Computed values

Compound & Space group & System & Theory & Volume [Å³/atom] & expt. \\
\hline
orthorhombic Ta$_3$C$_2$ & Cmcm & - & HISS & 12.3 & - \\
monoclinic SnIrS$_4$ & P2/m & - & r2SCAN+D3(BJ)-ATM & 19.4 & - \\
triclinic C$_{16}$H$_{11}$ClO & P1 & +1.5% uniaxial strain parallel to [010] & PET-OMat-S+D3(BJ) (machine-learned potential) & 10.0 & unstrained C16H11ClO (P1): volume 10.22 Å³/atom (100 K, diffraction) \\
monoclinic Al$_4$BaO$_7$ & C2/c & - & HSE06 & 13.8 & - \\
tetragonal Sc$_2$Na$_2$As$_2$O & I4/mmm & +3.6% uniaxial strain parallel to [001] & SevenNet-l3i5 (machine-learned potential) & 20.7 & - \\
rhombohedral Zn$_5$Cd$_3$Te$_8$ & R3m & - & PBEsol & 30.2 & - \\
trigonal Zn$_2$Rh$_3$Sb & P-3m1 & -1.6% uniaxial strain parallel to [11-20] & PET-MAD-S 1.6 (machine-learned potential) & 14.4 & - \\
monoclinic Ga$_2$ScY$_3$Se$_6$ & Cm & +0.8% (100) biaxial strain & PBEsol & 23.4 & - \\
Ag2HgSnSe2Te2 & C2 & - & PBEsol & 30.0 & - \\
trigonal zinc telluride & P-3m1 & - & rev-vdW-DF2 & 28.5 & ZnTe (F-43m): volume 28.22 Å³/atom (diffraction) \\
cubic Cs$_2$SeI$_6$ & Fm-3m & - & r2SCAN+D3(BJ)-ATM & 42.7 & - \\
hexagonal BaGe$_3$O$_4$ & P-62c & +2.4% (10-10) biaxial strain & PET-OMat-S (machine-learned potential) & 18.2 & - \\